According to GGA-PBE, Ti₃VSi₄ in Pm has a V/N of 15 Å3/atom.

According to HSEsol, HfZr₂TiSe₈ in Amm2 has a calculated Eg (direct) of 1.246 eV.

At the r²SCAN level, divanadium hydride in C222 shows a density of states within about 0.2 eV of the Fermi energy of 0.639 states/eV per atom and a Fermi velocity averaged over the Fermi surface of 3.525 10⁵ m/s.

At the PET-MAD-S 1.6 (machine-learned potential) level, orthorhombic NiGe in Pnma (+3% biaxial strain in the (001) plane, other dimensions held) shows an E_strain of 22.59 meV atom⁻¹ and an average of the two in-plane principal stresses (tension taken as positive) of 8.474 GPa.

When CuBr (F-43m) is measured, the bulk modulus is 36.6 GPa (powder, high-pressure neutron diffraction). At the LDA level, gamma-copper(I) bromide in F-43m shows a bulk modulus B of 70 GPa.

According to r²SCAN, GaAl₂P₃ in I-4m2 has a V/N of 20 Å3/atom.

At the PET-OMAD-S (machine-learned potential) level, Pt₂SSe₃ in P3m1 (remark: doubtful: it includes the strain energy of another functional's geometry) shows an E_f of -0.4 eV per atom.

At the PBE+D3(BJ) level, MgAl₂S₂Se₂ in R-3m (biaxially strained by -2.4% in the (0001) plane, cell otherwise fixed) shows a directionally averaged hole effective mass (harmonic mean) of 0.884 m0, an E_strain of 11.21 meV atom⁻¹ and an average of the two in-plane principal stresses (tension taken as positive) of -3.495 GPa.

Measurements on MgSe (zincblende, F-43m) find a band gap of 4.0 eV. According to WC, wurtzite magnesium selenide in P6₃mc has a calculated E_gap of 2.5 eV.

At the PET-MAD-S 1.6 (machine-learned potential) level, NbW₃Mo₂ in Amm2 (uniaxially strained by +2.25% along [010]) shows a V/N of 16 Å3/atom.

According to r²SCAN, HfGe2SiO8 in Pmmm has a mass per unit volume of 6.745 g/cm^3, a mean nearest-neighbour distance of 1.870 Å, an a-axis lattice constant of 2.911 Å, a lattice parameter b of 6.365 Å, a lattice constant c of 6.377 Å and a ⟨dNN⟩ (Ge site, 6-fold coordination) of 1.911 Å.

According to LDA+SOC, Ga₄TeSe₃ in P3m1 ((0001) plane strained biaxially by -0.5%) has a calculated E_gap of 0.2 eV.